Simulation summary

compound, symmetry, case, experimental value, functional, result
PtTe, P63/mmc, -, volume 19.93 Å³/atom (diffraction), PET-MAD-S 1.6 (machine-learned potential), volume per atom 21.9 A^3/atom
Ba2SbAs3P2, P1, -, -, HSE06, calculated bandgap 0.84 eV
Hg4Cd2STe5, P3m1, "neutral point defect S_{Te} (site 5 of 5), simulation box of 36 atoms", -, MN15, calculated largest energy gap near the Fermi level 1.046 eV; calculated highest occupied to lowest unoccupied eigenvalue gap 1.046 eV
Hf3Ta4C7, P-1, "Zr substituting for Hf (site 2 of 2), 1 in 6", -, HSEsol, DOS within ~0.4 eV of E_F 0.225 states/eV per atom